Computed values

Q: What does PET-OMAD-S (machine-learned potential) give for rhombohedral AlZn in R$\bar{3}$m (+1% (0001) biaxial strain)?
A: The V/N is 15 Å3/atom.

Q: What does PET-OMat-S (machine-learned potential) give for rhombohedral FeBi$_{2}$ScO$_{6}$ in R3?
A: The lowest zone-center optical phonon frequency (negative if imaginary) is 81.72 cm⁻¹.

Q: What does mBJ give for tetragonal InCuSe$_{2}$ in P$\bar{4}$m2?
A: The calculated bandgap energy is 0.3 eV.
In experiments on InCuSe2 (chalcopyrite, I-42d), the band gap is 1.04 eV (single crystal, 300 K, spectroscopic ellipsometry).

Task: estimate the DFT-PBE result for orthorhombic InAl$_{3}$P$_{4}$ in Amm2 (Imm2 atomic arrangement).
Answer: crystallographic density D$_{x}$ 2.999 g/cm³, mean nearest-neighbour distance 2.402 Å, lattice parameter along the a axis 3.968 Å, unit cell dimension b 7.943 Å and c lattice constant 11.23 Å

Task: estimate the DFT (LDA) result for monoclinic Sn$_{4}$CuAu$_{3}$ in P2/m (-2% [001] uniaxial strain).
Answer: V/N 21 Å3/atom

Task: estimate the DFT-PBE result for Ir2PdNiSi4 in Pm (+1.5% shear strain between [100] and [010]).
Answer: mean nearest-neighbour distance 2.389 Å, shortest Si–X distance (X in the first shell) 2.363 Å and distance from Si to its farthest first-shell neighbor 2.856 Å

Q: What does DFT-r2SCAN give for Mn2NCl in R-3m (remark: not the ground state; doubtful)?
A: The formation energy per atom is -0.6 eV atom⁻¹.

Q: What does optB88-vdW give for zinc-blende FeN in F$\bar{4}$3m (-1.6% [110] uniaxial strain)?
A: The near-Fermi-level density of states (DOS, window half-width ≈ 0.2 eV) is 0.622 states/eV per atom, the Fermi-surface average of v$_{F}$ is 3.735 10⁵ m/s, the elastic strain energy is 1.825 meV atom⁻¹ and the uniaxial stress (+ tensile, − compressive) is -3.686 GPa.